formula; symmetry; case; lab value; theory; result
cesium gallium vanadium arsenide (Cs4GaVAs4); I222; -2.4% isotropic strain within the (010) plane; -; PBEsol; volume 34.0 Å³/atom
WVS4; P-3m1; +2% biaxial strain in the (0001) plane; -; PBE+D3(BJ); net moment 0.13 μB/atom
rhombohedral BaTiO3; R3m; -1.5% uniaxial strain along [0001]; unstrained BaTiO3 (R3m): volume = 12.83 Å³/atom (diffraction); SevenNet-0 (machine-learned potential); volume 13.4 Å³/atom
GaB5N3P3; P3m1; -; -; GFN1-xTB (tight binding); volume 10.2 Å³/atom